Calculated properties

Task: estimate the r²SCAN result for HfCe2N3 (space group #164).
Answer: net magnetic moment μ 0.00 μB/atom

Q: What does r²SCAN give for NbMoAs2S4 (space group P21/m)?
A: The bulk modulus B_0 is 36 GPa.

Task: estimate the r²SCAN result for HfAlLaCaO6 (space group #7).
Answer: D_calc 6.70 g cm⁻³, signed distance to the hull of all other phases (positive above) 43 meV per atom and cohesive energy 6.89 eV atom⁻¹

Task: estimate the HSE06 result for Cu3RbSe2 (space group #164).
Answer: calculated bandgap 2.39 eV

Task: estimate the r²SCAN+rVV10 result for SF8 (space group #63).
Answer: formation energy per atom -1.53 eV atom⁻¹

Q: What does r²SCAN give for the (0001) surface of Zr6Pb3C4 (space group P-6m2)?
A: The surface energy is 0.36 J m-2.

Q: What does a calculation of effective masses (r²SCAN on HSE06's structure, without spin-orbit coupling) give for LiBS2 (space group I-42d)?
A: The splitting between the top two valence bands at the VBM is 0.70 eV.

Task: estimate the HSE06 result for Ti4Cu2O9 (space group #12).
Answer: calculated bandgap 2.26 eV

Q: What does r²SCAN+rVV10 give for AlZr6KSi9Te2 (space group #115)?
A: The net magnetic moment μ is 0.00 μB/atom.

Q: What does DFT (r²SCAN) give for Ni2GeO4 (space group #227) (start: r²SCAN)?
A: The band gap of the r2SCAN starting point for G0W0 is 2.39 eV.

Q: What does DD-RSH-CAM with spin-orbit coupling give for SiTe2 (space group #122)?
A: The calculated difference between the lowest direct and fundamental band gaps (E_dir − E_g) in DD-RSH-CAM is 0.61 eV.

Q: What does r²SCAN give for cerium brannerite (Ti2CeO6)?
A: The D_calc is 4.92 g cm⁻³, the signed distance to the hull of all other phases (positive above) is 5 meV per atom and the cohesive energy is 6.83 eV atom⁻¹.

Task: estimate the r²SCAN result for Tl4CaU3O12 (space group Im-3m).
Answer: calculated bandgap 1.83 eV

Task: estimate the r²SCAN result for the (0 0 1) Ag20Ge10OS20 surface (space group #2).
Answer: surface energy 0.37 J m-2

Task: estimate the r²SCAN result for the (01-1) surface of La16SmIr15O48 (space group P-1) (remark: may be polar).
Answer: surface energy 1.39 J m-2

Q: What does r²SCAN give for Zn3Pd4Ca2 (space group #64)?
A: The formation energy per atom is -0.66 eV atom⁻¹.

Task: estimate the HSE06 result for KNa3Mg4H12 (space group Im-3).
Answer: calculated bandgap 4.24 eV

Q: What does r²SCAN give for Ru2NiBa3O9 (space group #194)?
A: The maximum magnetic moment on an individual atom is 1.72 μ_B, the magnetization is 0.00 T and the energy advantage of parallel spin alignment over the best alternative arrangement is -27 meV per magnetic atom.

Q: What does r²SCAN give for AlNiTi (space group #74)?
A: The cell volume per atom is 13.8 Å³ per atom.

Q: What does HSE06 give for TlInS2 (space group C2/c)?
A: The cell volume per atom is 29.4 Å³ per atom.
Measurements on TlInS2 (P63/mmc) find a volume of 23.63 Å³/atom (diffraction).

Q: What does r²SCAN give for a dilute Cu solute in HfMo7 (space group C2/m)?
A: The enthalpy of dissolution per Cu atom is 1.26 eV, the enthalpy of solution of Cu at saturation is 1.33 eV, the misfit volume of Cu is -6.9 Å^3 and the solution enthalpy difference (at saturation minus from the element) is 0.07 eV.

Task: estimate the r²SCAN result for the (100) surface of Hf2ZrTa2FeOs6Ir3Al5 (space group P1) (no spin) (remark: may be polar).
Answer: surface energy 2.93 J m-2

Task: estimate the r²SCAN+rVV10 result for the (0001) surface of LiBaTeI (space group P-3m1) (against: InP).
Answer: semi-local DFT ionization potential (IP) 6.41 eV and electron affinity E_ea calculated with a semilocal XC functional 3.46 eV

Q: What does RPBE give for the (100) surface of Ba4As2Te (space group I-42d)?
A: The RPBE adsorption energy of N is 1.06 eV.